Calculated properties

## CrRh3 (space group P63/mmc)
r²SCAN results
average volume per atom: 13.5 Å³ per atom

## tetragonal TaNb6W (space group P4/mmm)
r²SCAN results
average volume per atom: 17.7 Å³ per atom

## Ba2ScO3Br (space group P4/nmm)
r²SCAN results
average volume per atom: 19.7 Å³ per atom

## Ni8SbAs2 (space group C2/m)
r²SCAN results
average volume per atom: 12.2 Å³ per atom

## hexagonal Rh2Bi3 (space group P6_3/mmc)
r²SCAN results
average volume per atom: 23.4 Å³ per atom

## tetragonal Sr2EuAsCl3 (space group P4/mmm)
r²SCAN+rVV10 results
average volume per atom: 31.1 Å³ per atom

## monoclinic Cs3KAu2As2 (space group Pm)
r²SCAN+rVV10 results
average volume per atom: 34.1 Å³ per atom

## trigonal LiPaPd2As2 (space group P-3m1)
r²SCAN results
average volume per atom: 17.2 Å³ per atom

## potassium ferricyanide (K3Fe(CN)6), 1M polytype
r²SCAN results
average volume per atom: 18.2 Å³ per atom
experimental value: volume 18.33 Å³/atom (diffraction)

## orthorhombic ScSeI (space group Pmmn)
r²SCAN+rVV10 results
average volume per atom: 30.8 Å³ per atom

## tetragonal PrMo2Si2C (space group P4/mmm)
r²SCAN results
average volume per atom: 16.2 Å³ per atom
experimental value: volume 16.01 Å³/atom (295 K, diffraction)

## cubic CuSnSb (space group F-43m)
r²SCAN results
average volume per atom: 23.1 Å³ per atom

## monoclinic In2VF6 (space group P2_1/c)
r²SCAN+U results
average volume per atom: 17.1 Å³ per atom

## trigonal Rb2EuF6 (space group P-3m1)
r²SCAN results
average volume per atom: 17.9 Å³ per atom

## AgIn8 (space group I4/mmm)
r²SCAN results
average volume per atom: 24.9 Å³ per atom

## tetragonal KAlF4 (space group P4/mmm)
r²SCAN results
average volume per atom: 13.5 Å³ per atom
experimental value: KAlF4 (P4/mbm): volume 13.04 Å³/atom (diffraction)

## triclinic Tb2Au5F21 (space group P-1)
r²SCAN results
average volume per atom: 15.0 Å³ per atom
experimental value: volume 15.35 Å³/atom (diffraction)

## rhombohedral Ba4Mn3ThO12 (space group R-3m)
r²SCAN+U results
average volume per atom: 14.4 Å³ per atom

## Mg2Zn2Ga7 (space group C2/m)
r²SCAN results
average volume per atom: 18.1 Å³ per atom

## trigonal LiDyTe2 (space group P-3m1)
r²SCAN+rVV10 results
average volume per atom: 28.1 Å³ per atom

## orthorhombic La4FeSn8 (space group Pmm2)
r²SCAN results
average volume per atom: 28.4 Å³ per atom

## CsCo(SO4)2 (space group P-1)
r²SCAN+U results
average volume per atom: 15.1 Å³ per atom

## Mg3Ni2Cu (space group Cmmm)
r²SCAN results
average volume per atom: 14.2 Å³ per atom

## monoclinic SrCeCuS4 (space group P2_1/m)
r²SCAN results
average volume per atom: 21.7 Å³ per atom